Y<sub>3</sub>TaO<sub>7</sub> (Cmmm) | GGA-PBE | cell volume per atom: 13.7 Å³/atom; vs experimental value: Y3TaO7 (C2221): volume 13.17 Å³/atom (diffraction)
HfMoTi2O8 (Pmmm) | PET-OMat-S (machine-learned potential) | cell volume per atom: 11.6 Å³/atom
SnBiF (P-6m2) | WC (remark: without LO-TO splitting) | top zone-centre optical mode: 111 cm-1
Ge<sub>3</sub>Si (P3m1), -0.5% strain applied along the [0001] axis | GGA-PBEsol | ΔE vs. the undeformed cell: 0.324 meV atom⁻¹ | uniaxial stress (+ tensile, − compressive): -0.841 GPa
Hf3ZrSe8 (Immm) | MACE-MPA-0 (machine-learned potential) | formation energy per atom: -1.18 eV per atom
Cu<sub>2</sub>GaAlO<sub>4</sub> (Pnnm) | TASK | electron effective mass: 0.61 m₀
MoTaN<sub>2</sub> (Pnnm) | GGA-PBEsol | near-Fermi-level density of states (DOS, window half-width ≈ 0.2 eV): 0.455 states/eV per atom
TaMoAs2Cl2 (Cm) | PBE+D3(BJ) | cell volume per atom: 18.5 Å³/atom
PbWS<sub>2</sub>Se<sub>2</sub> (P2/m), +1.6% strain applied along the [001] axis | rev-vdW-DF2 | cell volume per atom: 23.1 Å³/atom
LaIr3Si2 (P6/mmm), at 2.5 GPa | TPSS | near-Fermi-level density of states (DOS, window half-width ≈ 0.2 eV): 0.240 states/eV per atom
GeSi<sub>5</sub> (Pm), +2.4% shear deformation between [010] and [001] | MACE-MPA-0 (machine-learned potential) | ΔE vs. the undeformed cell: 1.540 meV atom⁻¹ | shear component of the stress tensor: 0.987 GPa
cotunnite (PbCl<sub>2</sub>), biaxially strained by +1.2% in the (010) plane | GGA-PBEsol (remark: without LO-TO splitting) | top zone-centre optical mode: 219 cm-1
HfSSe (P-3m1) | PET-OMat-S+D3(BJ) (machine-learned potential) | lowest ω<sub>opt</sub>(Γ) (< 0 if imaginary): 26.87 cm-1
PbZrCO (P3m1) | rev-vdW-DF2 | cell volume per atom: 19.0 Å³/atom
SnReS<sub>4</sub> (P3m1), under 1.5 GPa pressure | vdW-DF2 | near-Fermi-level density of states (DOS, window half-width ≈ 0.2 eV): 0.435 states/eV per atom | spin polarisation of the electronic states near the Fermi level: 70.79 % | largest on-site spin moment: 0.733 Bohr magnetons
TiSn<sub>3</sub>O<sub>6</sub> (P4/mmm) | GGA-PBEsol | cell volume per atom: 12.6 Å³/atom
MoGe2C3 (P63mc) | GGA-PBEsol | cell volume per atom: 12.2 Å³/atom
SiGe (R3m), biaxially strained by -0.5% in the (11-20) plane | HSE06 | calculated E<sub>g</sub>: 0.97 eV; vs experimental value: Si0.5Ge0.5 (alloy, amorphous): optical gap 1.45 eV (film, hydrogenated a-Si,Ge:H, about 50 at.% Ge, glow discharge, Tauc plot)
HfZrCu (I4mm) | MACE-MPA-0 (machine-learned potential) | formation energy per atom: -0.15 eV per atom
kagome LuMn6Sn6 (P6/mmm) | GGA-PBE | cell volume per atom: 17.6 Å³/atom
In<sub>2</sub>NAs (P3m1) | GGA-PBE | ρ<sub>calc</sub>: 5.951 g cm⁻³ | mean distance to the closest neighbouring atom: 2.350 Å | unit cell dimension a: 3.953 Å | lattice parameter c: 13.14 Å | average N-site bond length (4 nearest neighbors): 2.302 Å
Sn<sub>2</sub>SSe<sub>3</sub> (P-3m1), ordered, space group P-3m1, 12% unlike pairs | HSE06 | calculated E<sub>g</sub>: 1.20 eV
CsRbClI (P4mm), -3.6% biaxial strain in the (001) plane, other dimensions held | GGA-PBEsol | lowest ω<sub>opt</sub>(Γ) (< 0 if imaginary): 21.53 cm-1 | average high-frequency dielectric constant: 2.713 | polarization-averaged long-wavelength refractive index: 1.647 | double refraction (n<sub>e</sub> − n<sub>o</sub>): -0.024
Nb2O5 (Pmmn), +2.25% biaxial strain in the (010) plane, other dimensions held | HSE06@PBE | calculated E<sub>g</sub>: 4.29 eV; vs experimental value: Nb2O5 (phase not stated): band gap 3.4 eV (n-type)
AlB<sub>7</sub>N<sub>8</sub> (Fmm2) | r²SCAN | calculated E<sub>g</sub>^dir: 4.367 eV
La<sub>3</sub>AlB (Pm-3m) | GGA-PBEsol | near-Fermi-level density of states (DOS, window half-width ≈ 0.2 eV): 1.018 states/eV per atom
Rb<sub>2</sub>PdF<sub>6</sub> (Fm-3m) | rev-vdW-DF2 | cell volume per atom: 17.6 Å³/atom; vs experimental value: volume 17.48 Å³/atom (diffraction)
Ga<sub>2</sub>LuAlO<sub>6</sub> (R3), -2% strain applied along the [0001] axis | GGA-PBE | cell volume per atom: 10.4 Å³/atom
ScLuAl<sub>2</sub>O<sub>6</sub> (I-42m) | AM05 | directional harmonic mean hole mass ⟨1/m<sub>h</sub>*⟩⁻¹: 1.042 m₀
W<sub>2</sub>N (R-3m) | PET-OMAD-S (machine-learned potential) | cell volume per atom: 11.9 Å³/atom
Rh5B4 (P63/mmc), at 10 GPa | GGA-PBEsol | cell volume per atom: 10.3 Å³/atom; vs experimental value: Rh5B4 (P63/mmc) at ambient pressure: volume 10.72 Å³/atom (diffraction)
HfZrCl8 (P2), -1.5% biaxial strain in the (001) plane | PET-OMAD-S+D3(BJ) (machine-learned potential) | cell volume per atom: 24.9 Å³/atom